First-principles data

| Formula | Space group | Case | Theory | V/N [A^3/atom] | observed |
|---|---|---|---|---|---|
| niobium phosphide | Fm-3m | - | MACE-MPA-0 (machine-learned potential) | 15.2 | - |
| sphalerite zinc selenide | - | -4.5% isotropic strain within the (001) plane | PBE | 22.6 | unstrained ZnSe (F-43m): volume = 22.55 Å³/atom (diffraction) |
| ZnPb5S4Se2 | C2/m | - | PBE | 27.5 | - |
| Ga2Al2P3As | Pm | P = 1 GPa | PBEsol | 20.6 | - |
| IrRuGeSi | P4mm | -1% isotropic strain within the (001) plane | PBE | 13.7 | - |
| InSc6N7 | R-3m | -2% uniaxial deformation along [11-20] | PBEsol | 11.3 | - |
| Zr2GeSiO8 | R3m | P = 3 GPa | rigid-ion Morse (force field) | 24.8 | - |
| Ga6VNb | C2/m | - | PBEsol | 15.0 | - |
| rocksalt lead(II) sulfide | - | P = 6 GPa | r²SCAN | 24.5 | PbS (Fm-3m) at ambient pressure: volume = 26.06 Å³/atom (250 K, diffraction) |
| lithium osmate | R-3c | +0.75% isotropic strain within the (0001) plane | PBEsol | 9.8 | - |
| VTi | P-6m2 | - | PET-MAD-S 1.6 (machine-learned potential) | 15.6 | - |
| alpha-PbO2-type SnO2 | Pbcn | - | optB88-vdW | 12.2 | SnO2 (P42/mnm): volume = 11.91 Å³/atom (diffraction) |